Computed values

Within OFR2, cubic Co2FeMn [Fm-3m] is found to have a cell volume per atom of 11.2 Å³/atom. monoclinic niobium(IV) oxide [C2/m] was studied in r²SCANh, where its cell volume per atom equals 14.9 Å³/atom. As measured, NbO2 (I41/a) has a volume of 11.71 Å³/atom (diffraction). Sc3MgPtP5 [P3m1] was studied in r²SCAN+rVV10, where its cell volume per atom equals 18.0 Å³/atom. Within DFT (r2SCAN), monoclinic Mg3O5Zr [C2/m] is found to have a cell volume per atom of 11.3 Å³/atom. YScF6 [Pmn21] was studied in DFT (r2SCAN), where its cell volume per atom equals 11.4 Å³/atom. VRe [Pm-3m] was studied in DFT (r2SCAN), where its cell volume per atom equals 13.8 Å³/atom. Within DFT (r2SCAN), orthorhombic In2Ti5W3 [Cmmm] is found to have a cell volume per atom of 17.1 Å³/atom. Within DFT (r2SCAN), Mo2CrB2 [P4/mbm] is found to have a cell volume per atom of 10.6 Å³/atom. rhombohedral Ga2S5Si [R-3m] was studied in r²SCAN+rVV10, where its cell volume per atom equals 20.2 Å³/atom. Within DFT (r2SCAN), tetragonal AuFeSi2 [P4/mmm] is found to have a cell volume per atom of 13.4 Å³/atom. monoclinic H6SrTi2 [P2_1/c] was studied in DFT (r2SCAN), where its cell volume per atom equals 10.1 Å³/atom. Within DFT (r2SCAN), ZnMo2O7 [P-1] is found to have a cell volume per atom of 12.8 Å³/atom. PdTe [P21/c] was studied in r²SCAN+rVV10, where its cell volume per atom equals 21.8 Å³/atom. Experimentally, PdTe (P63/mmc) has a volume of 21.17 Å³/atom (diffraction). monoclinic Ni3P3V [C2/m] was studied in r²SCAN+rVV10, where its cell volume per atom equals 12.2 Å³/atom. Within DFT (r2SCAN), monoclinic Se5Sn2Sr [P2_1/m] is found to have a cell volume per atom of 28.3 Å³/atom. hexagonal Au2RuTe3 [P6_3/mmc] was studied in r²SCAN+rVV10, where its cell volume per atom equals 26.6 Å³/atom. Within DFT (r2SCAN), SrNdCrRuO6 [P21] is found to have a cell volume per atom of 11.8 Å³/atom. monoclinic CrNb4S16Ta18W [Pm] was studied in r²SCAN+rVV10, where its cell volume per atom equals 18.0 Å³/atom. cubic As6Ga8GeTe [F-43m] was studied in DFT (r2SCAN), where its cell volume per atom equals 23.6 Å³/atom. rhombohedral zinc zirconate [R3m] was studied in DFT (r2SCAN), where its cell volume per atom equals 11.9 Å³/atom. Within DFT (r2SCAN), CrMn [Pm-3m] is found to have a cell volume per atom of 14.1 Å³/atom. Within DFT (r2SCAN), tetragonal Co2InTi [P4/mmm] is found to have a cell volume per atom of 14.2 Å³/atom. Within DFT (r2SCAN), orthorhombic Cu5LaSi [Pnma] is found to have a cell volume per atom of 14.8 Å³/atom. Within r²SCAN+rVV10, monoclinic O7SbWY [P2_1/c] is found to have a cell volume per atom of 12.5 Å³/atom. Within r²SCAN+rVV10, orthorhombic NiO4Se2Ta2 [Amm2] is found to have a cell volume per atom of 15.5 Å³/atom. Within DFT (r2SCAN), SrCr4N4 [I4/m] is found to have a cell volume per atom of 11.0 Å³/atom. Within DFT (r2SCAN), trigonal CaCl6Zn2 [P-31m] is found to have a cell volume per atom of 22.9 Å³/atom. Within DFT (r2SCAN), orthorhombic CaO5Si2 [Pbam] is found to have a cell volume per atom of 9.5 Å³/atom. Experiment gives CaO5Si2 (C2/c) a volume of 10.00 Å³/atom (diffraction). Within r²SCAN+rVV10, orthorhombic O5SiSn2Zn [P2_12_12_1] is found to have a cell volume per atom of 15.3 Å³/atom. Within DFT (r2SCAN), ScMg2Si2 [P63/mmc] is found to have a cell volume per atom of 21.0 Å³/atom. monazite neodymium orthophosphate was studied in DFT (r2SCAN), where its cell volume per atom equals 12.3 Å³/atom. As measured, it has a volume of 12.14 Å³/atom (diffraction). Within r²SCAN+rVV10, rhombohedral RbS2Sc [R-3m] is found to have a cell volume per atom of 24.0 Å³/atom. Experimentally, RbS2Sc (R-3m) has a volume of 23.98 Å³/atom (293 K, diffraction).